Formula & Symmetry & Case & Method & Remark & Result & experiment \\
\hline
monoclinic Cr3Fe3GaBi & Pm, No. 6 & -3% uniaxial strain parallel to [100] & DFT (PBEsol) & doubtful & volume 13 Å³/atom & - \\
rhombohedral cadmium germanium nitride & R3m, No. 160 & -1% (0001) biaxial strain & DFT (PBE) & - & lattice constant a 3.316 Å; lattice constant c 17.51 Å; density 6.365 g/cm³; mean distance to the nearest neighbour 1.940 Å; shortest distance from N to its first shell of neighbours 1.767 Å; longest distance from N to its first shell of neighbours 2.306 Å & - \\
rhombohedral Na2Mn3VO8 & R-3m, No. 166 & pressure: 8 GPa & WC & - & magnetic moment 0.7 μB/atom & - \\
tetragonal SrPbRu2O6 & I-42m, No. 121 & +2% equibiaxial strain in (110), other strain components zero & WC & - & density of states within about 0.2 eV of the Fermi level 0.543 states/eV per atom; spin polarisation near the Fermi level -25.77 %; largest spin moment on one atom 1.083 μB & - \\
rhombohedral SnPb4SeTe4 & R3m, No. 160 & - & DFT-LDA & doubtful & hole mass (harmonic mean over directions) 0.082 m_e & - \\
hexagonal barium sulfide & P6_3/mmc, No. 194 & initially wurtzite & DFT (PBE) & - & energy relative to the rocksalt structure 99.76 meV/atom & - \\
In3AlGa2Se6 & - & isolated sheet, +4.8% in-plane biaxial strain & rVV10 & - & calculated smallest direct gap 0.876 eV & - \\
trigonal CdMgSSe & P3m1, No. 156 & +0.5% (11-20) biaxial strain & MACE-MPA-0 (machine-learned potential) & - & energy relative to the unstrained cell 0.280 meV/atom; mean in-plane stress, positive in tension 0.339 GPa & - \\
CoCuGa2 & Pmn21 & - & r2SCAN meta-GGA & - & density of states within about 0.2 eV of the Fermi level 0.463 states/eV per atom & - \\
kochkarite (PbBi4Te7) & - & -0.75% (0001) biaxial strain & PET-OMAD-S+D3(BJ) (machine-learned potential) & - & energy relative to the unstrained cell 0.450 meV/atom; mean in-plane stress, positive in tension -0.325 GPa & - \\
orthorhombic WMo & Cmmm, No. 65 & +4.5% (010) biaxial strain & DFT-LDA & - & lattice constant a 3.269 Å; lattice constant b 4.252 Å; lattice constant c 4.631 Å; density 14.43 g/cm³; mean distance to the nearest neighbour 2.682 Å; shortest distance from Mo to its first shell of neighbours 2.682 Å & - \\
tetragonal Cd8S3Se3Te2 & P4mm, No. 99 & - & rev-vdW-DF2 & - & density 6.520 g/cm³; mean distance to the nearest neighbour 2.722 Å; lattice constant a 4.023 Å; lattice constant c 23.41 Å; mean distance from the Cd site to its first shell of neighbours 2.794 Å & - \\
MgFeF4 & Cmmm & - & DFT (PBE) & doubtful: it includes the strain energy of another functional's geometry & formation energy -2.8 eV/atom & - \\
B1 indium nitride & - & - & DFT (PBE) & - & Poisson's ratio (Hill average) 0.243; longitudinal speed of sound in a polycrystal 5.816 km/s; transverse speed of sound in a polycrystal 3.389 km/s; elastic Debye temperature 472.5 K & InN (P63mc): Debye temperature = 674 K (300 K) \\
Co2PtPd & Pmmm & +0.75% biaxial strain in the (001) plane & EAM (force field) & - & mean in-plane stress, positive in tension 2.305 GPa & - \\
rhombohedral KLiTa2O6 & R32, No. 155 & - & HSE06@PBE & - & calculated smallest direct gap 4.394 eV & - \\
SrCa3V2O9 & P-3m1 & - & PBE+U & - & magnetic moment 0.0 μB/atom & - \\
fluorite-type ScH2 & Fm-3m & +2% biaxial strain in the (001) plane & r2SCAN meta-GGA & - & volume 9 Å³/atom & unstrained ScH2 (Fm-3m): volume = 9.12 Å³/atom (diffraction) \\
tetragonal Ag2Cu2SeTe & P4mm, No. 99 & - & WC & - & density of states within about 0.2 eV of the Fermi level 0.136 states/eV per atom & - \\
orthorhombic BaSnZr2O6 & Cmcm, No. 63 & - & DFT (PBE) & - & electron effective mass 0.64 m_e & - \\
tetragonal Ta2Ni2Ga & P4/mbm, No. 127 & - & DFT (PBE) & - & calculated gap between filled and empty bands at the mesh's k-points, which can be wider than the band gap (0 if under 0.1 eV) 0.00 eV & - \\
In2AsSb & R-3m & -1% biaxial strain in the (10-10) plane & PET-OMAD-S (machine-learned potential) & - & energy relative to the unstrained cell 1.073 meV/atom; mean in-plane stress, positive in tension -0.635 GPa & - \\
rhombohedral ZrNbC2 & R-3m, No. 166 & +0.75% uniaxial strain parallel to [0001] & optB88-vdW & doubtful: it includes the strain energy of another functional's geometry & energy relative to the unstrained cell 0.214 meV/atom & - \\
tetragonal Sr2RuBiO6 & P4/mmm, No. 123 & in the unit cell of Sr2RuNbO6 & DFT (PBE) & - & magnetic moment 0.2 μB/atom & - \\